Computed values

At the HSE06 level, RbLiPt in P63/mmc shows a calculated band gap Eg of 0.82 eV. At the r2SCAN level, BaCuSF in P4/nmm, no. 129 shows a ρ of 5.51 g/cc, a ΔE vs. competing phases of -11 meV/atom and an atomisation energy per atom of 4.72 eV/atom. At the r2SCAN+rVV10 level, K2NbVN4 in Pmma, no. 51 shows a ρ of 3.71 g/cc, a ΔE vs. competing phases of 37 meV/atom and an atomisation energy per atom of 5.06 eV/atom. At the PBE level, NiSiP2 in P-1, no. 2 shows a ΔHf of -0.31 eV/atom. According to r2SCAN, NaYHg2S4 in C2/m, no. 12 has a bulk modulus of 28 GPa. At the r2SCAN+D3 level, I in I4/mmm, no. 139 shows a V/N of 47.1 Å³ per atom. When I (Cmce) is measured, the volume is 41.15 Å³/atom (100 K, diffraction). According to r2SCAN+rVV10, Cs3Fe2Cl9 in R3m has a total magnetic moment per atom of 0.00 μ_B/atom. At the r2SCAN fit to orders, mean field level, thiospinel MgCr2S4 (transition: Curie) shows a Curie temperature TC in the mean-field approximation (energy-mapping method) of 192 K. At the r2SCANh level, LuHfSbO6 in P321, no. 150 shows a calculated minimum direct energy gap of 5.31 eV and a ρ of 8.35 g/cc. According to r2SCAN, gamma-P3N5 has a V/N of 9.4 Å³ per atom. When P3N5 (Imm2) is measured, the volume is 9.25 Å³/atom (diffraction). According to r2SCAN, Ca2Pd6Al11 in R-3m has a ΔHf of -0.68 eV/atom. According to PBEsol+DMFT at 600 K with a fixed double counting, Ti4TaMn2Si in I4/mcm, no. 140 (double counting: fixed, kelvin: 600) has a share of the density of states projected onto magnetic ions at the poorer gap edge in dynamical mean-field theory (0 if there is no gap or a wide band sets it) of 0.0 %. According to r2SCAN, orthorhombic Ni2Si has a ΔHf of -0.53 eV/atom. When Ni2Si (Pnma) is measured, the formation enthalpy is -132 kJ/mol. At the PBE0 level, PbLuAgF6 in P-62c shows a total magnetic moment per atom of 0.00 μ_B/atom. According to r2SCAN, Mn3Rh in I4/mmm, no. 139 has a total magnetic moment per atom of 0.05 μ_B/atom. At the r2SCAN+rVV10 level, Zn2HfS4 in P-3m1, no. 164 shows a calculated band gap Eg of 1.39 eV. At the r2SCAN level, InN in P63/mmc, no. 194 shows a V/N of 13.0 Å³ per atom. Measurements on InN (P63mc) find a volume of 15.39 Å³/atom (diffraction). According to r2SCAN+rVV10, Ba2AsF in R-3m, no. 166 has a calculated band gap Eg of 1.26 eV. At the r2SCAN+rVV10 level, MgCd2ZnPo4 in I-42m, no. 121 shows a V/N of 35.6 Å³ per atom. At the r2SCAN level, KPd2P in P4/nmm, no. 129 shows a ρ of 5.06 g/cc, an atomisation energy per atom of 3.49 eV/atom and a density of states at the Fermi level of 1.13 per eV per atom. At the HSE06 level, Cs2Hg3Sn2 in I213, no. 199 shows a calculated band gap Eg of 0.34 eV. At the HSE06 level, MnTaO3F in Cc, no. 9 shows a calculated band gap Eg of 3.73 eV. At the r2SCAN+rVV10 level, Rb2PtI5 in P4/mmm shows a ρ of 4.96 g/cc, a ΔE vs. competing phases of 34 meV/atom and an atomisation energy per atom of 2.83 eV/atom. At the r2SCAN+rVV10 level, AgCd2InSe4 in Pmn21, no. 31 shows a ρ of 5.65 g/cc, a ΔE vs. competing phases of 2 meV/atom and an atomisation energy per atom of 3.02 eV/atom.